{"compound": "MgCdHg2Se4", "space_group": "P4mm", "method": "r²SCAN", "volume per atom [Å³/atom]": 23}
{"compound": "MnIrPt6", "space_group": "I4/mmm", "system": "+2.4% biaxial strain in the (001) plane", "method": "r²SCAN", "cell parameter a [angstrom]": 5.673, "c-axis length [angstrom]": 7.596, "ρ [g/cm^3]": 19.26, "mean NN distance [angstrom]": 2.762, "min. Pt–1NN distance [angstrom]": 2.762, "maximum first-shell bond length around platinum [angstrom]": 2.837}
{"compound": "YNaGe2S4", "space_group": "P2/m", "method": "PET-MAD-S 1.6 (machine-learned potential)", "remark": "without LO-TO splitting", "ω_max(Γ) [cm⁻¹]": 290}
{"compound": "Cs2UO4", "space_group": "Cmmm", "method": "PBEsol", "enthalpy of formation [eV/atom]": -2.6, "experimental value": "Cs2UO4 (I4/mmm): formation enthalpy -1931 kJ/mol, or -2.859 eV/atom (298.15 K)"}
{"compound": "SrAg4Ge3", "space_group": "P4/mmm", "system": "at the lattice parameters of SrZn4Ge3", "method": "MACE-MPA-0 (machine-learned potential)", "c44 [GPa]": 18.15, "Voigt-Reuss-Hill Poisson ratio ν_VRH": 0.388, "aggregate compressional wave velocity V_P [km s⁻¹]": 4.024, "transverse wave speed c_T in a polycrystalline solid [km s⁻¹]": 1.719, "elastic Debye temperature θ_D [K]": 213.4}
{"compound": "BaYSe2Cl", "space_group": "P4/mmm", "method": "mBEEF", "hole effective mass m_h* harmonically averaged over directions [m_0]": 0.584}
{"compound": "Ti3Se4", "space_group": "C2/m", "system": "shear strain of +1.2% between the [010] and [001] directions", "method": "PBEsol", "remark": "doubtful", "largest local spin magnetic moment μ_spin [Bohr magnetons]": 0.135}
{"compound": "Sc2TiIn", "space_group": "P4/mmm", "system": "at the lattice parameters of Sc2ZrIn", "method": "HSE06", "c13 [GPa]": 53.45, "c33 [GPa]": 66.22, "c44 [GPa]": 71.35, "Voigt-Reuss-Hill Poisson ratio ν_VRH": 0.259, "aggregate compressional wave velocity V_P [km s⁻¹]": 4.771, "transverse wave speed c_T in a polycrystalline solid [km s⁻¹]": 2.722}
{"compound": "FeRuPt4Ni4", "space_group": "P4mm", "system": "(110) biaxial strain, ε = -0.75%", "method": "HSEsol", "computed band gap E_g [eV]": 0.0}
{"compound": "B2Al3AsSb4", "space_group": "Cm", "method": "PBEsol", "enthalpy of formation [eV/atom]": 0.2}
{"compound": "Sr3Sc2HfO9", "space_group": "P-3m1", "method": "r²SCAN", "ρ [g/cm^3]": 5.370, "mean NN distance [angstrom]": 2.214, "cell parameter a [angstrom]": 5.813, "c-axis length [angstrom]": 7.134, "avg. NN distance at the Sr site (12 neighbors) [angstrom]": 2.909}
{"compound": "Na2Ag2GeSn", "space_group": "P-6m2", "method": "r²SCAN+SOC", "mean density of states in a window of roughly ±0.2 eV centred on E_F [states/eV per atom]": 0.383}
{"compound": "ordered Sn0.6Ge0.4", "space_group": "Imm2", "method": "OFR2", "mean density of states in a window of roughly ±0.2 eV centred on E_F [states/eV per atom]": 0.068}
{"compound": "TiMo2AlC2", "space_group": "P63/mmc", "method": "HSE06", "lowest zone-centre optic mode frequency (negative when imaginary) [cm⁻¹]": 71.25}
{"compound": "Ba2Au4Sn2SeS5Te2", "space_group": "P1", "system": "at the lattice parameters of Ba2Ag4Sn2SeS5Te2", "method": "HLE16", "hole effective mass m_h* harmonically averaged over directions [m_0]": 0.687}
{"compound": "V3Cr2C2N3", "space_group": "R3m", "method": "PBEsol", "mean density of states in a window of roughly ±0.2 eV centred on E_F [states/eV per atom]": 0.803, "spin polarisation in the vicinity of the Fermi level [%]": 22.40, "largest local spin magnetic moment μ_spin [Bohr magnetons]": 2.075}
{"compound": "Ga3Al2P2Sb3", "space_group": "I-4m2", "method": "CAM-B3LYP", "remark": "doubtful: differences from other cells or methods may come from unequal k-meshes, smearings or other settings", "computed band gap E_g [eV]": 3.8}
{"compound": "Zr3PO", "space_group": "R3", "system": "R3 order with 62% unlike pairs", "method": "r²SCAN", "volume per atom [Å³/atom]": 17}
{"compound": "Hf4TiV", "space_group": "Amm2", "method": "N12", "magnetic moment per atom [Bohr magnetons per atom]": 0.2}
{"compound": "ordered BeCl1.5I0.5", "space_group": "Cm", "method": "rMGGAC", "remark": "doubtful", "hole effective mass m_h* harmonically averaged over directions [m_0]": 6.535}
{"compound": "PbTi2SnO6", "space_group": "Fm-3m", "system": "at 2 GPa", "method": "WC", "computed lowest direct band-gap energy E_dir [eV]": 1.228}
{"compound": "Sr2RuCoO6", "space_group": "C2/m", "method": "r²SCAN", "computed band gap E_g [eV]": 0.0}
{"compound": "NbTaTi2O8", "space_group": "C222", "method": "PBEsol", "mean density of states in a window of roughly ±0.4 eV centred on E_F [states/eV per atom]": 0.611, "spin polarisation in the vicinity of the Fermi level [%]": 41.74, "largest local spin magnetic moment μ_spin [Bohr magnetons]": 0.454}
{"compound": "Mg2BeZn2Te5", "space_group": "I-4m2", "system": "-0.8% uniaxial strain along [110]", "method": "r²SCAN", "volume per atom [Å³/atom]": 29}